Computed values

[hybrid DFT (HSE06)] Ge3Sn [P-3m1, #164], (10-10) surface, H-terminated 10.8 Å slab: calculated lowest direct bandgap = 0.962 eV
[DFT (PBEsol)] GaIn3N4 [P-43m]: a-axis lattice constant = 4.856 angstrom
[HSE06@PBE] barium molybdenum sulfide BaMoS4 [I4_1/a, #88], (001) surface, t_film = 16.2 Å: CBM depth below vacuum = 4.18 eV
[LAK] antifluorite Mg2Ge [Fm-3m, #225], (311) surface, t_film = 13.4 Å (remark: doubtful: it includes the strain energy of another functional's geometry): surface energy = 1.23 J/m^2
[SevenNet-0 (machine-learned potential)] aluminum gallium oxide Al3GaO6 [Cm, #8]: E_f = -2.74 eV/atom
[DFT (r2SCAN)] Sn2Si3C4Ge [R3m], (11-20) surface, 3.4 Å film (remark: doubtful: it includes the strain energy of another functional's geometry): surface energy = 1.06 J/m^2
[HSE06@PBE] W4S5Se3 [P3m1]: calculated max. energy gap near E_F = 1.196 eV, calculated ε(lowest unoccupied) − ε(highest occupied) = 1.196 eV
[DFT (PBE)] Ta-Co-Al compound TaCo2Al [P4/mmm, #123], (110) surface, t_film = 3.9 Å: calculated electronic band gap = 0.00 eV
[DFT (PBE)] WSSe, neutral sulfur vacancy (VS) in a sheet, relative to the pure elements, supercell of 36 atoms (remark: doubtful: it includes the strain energy of another functional's geometry): defect formation energy = 2.86 eV
[SevenNet-0 (machine-learned potential)] strontium titanium tin oxide Sr2TiSnO6 [Fm-3m, #225]: average volume per atom = 13.1 A^3/atom
[DFT (PBE)] GeSi3O8 [Immm, #71], neutral oxygen vacancy (VO) (site 2 of 3), relative to the pure elements, supercell of 36 atoms: defect formation energy = 6.33 eV
[PET-OMat-S (machine-learned potential)] TiZrSi2Ge2 [P2, #3]: polycrystalline shear modulus in the Voigt-Reuss-Hill approximation = 81.53 GPa, Young's modulus (Voigt–Reuss–Hill average) = 198.2 GPa, ν (Hill average) = 0.215, longitudinal wave velocity of the polycrystalline aggregate = 6.264 km s⁻¹, polycrystalline transverse sound velocity = 3.773 km s⁻¹, θ_D from the mean sound velocity = 488.4 K
[hybrid DFT (HSE06)] lithium silver chloride Li4AgCl5 [I4/mmm, #139], (100) surface, t_film = 3.7 Å: calculated lowest direct bandgap = 4.786 eV
[PBE+D3] gallium selenide GaSe, freestanding sheet: calculated electronic band gap = 1.88 eV
[DFT-LDA] tantalum tungsten oxide TaWO4 [Cmmm, #65], substitutional nitrogen impurity at the oxygen site (NO) (next to 1 Ta and 2 W), 25% N doping (remark: doubtful: the cell's symmetry or starting geometry may have kept it from a lower structure): density of electronic states g(E) within roughly 0.4 eV on either side of the Fermi level = 0.499 states/eV per atom
[GLLB-SC] InTe [P63/mmc], sheet, 3 layers: calculated electronic band gap = 1.15 eV [experimental value: InTe (P63/mmc): band gap = 2.1 eV (film, 1 layer, scanning tunnelling spectroscopy)]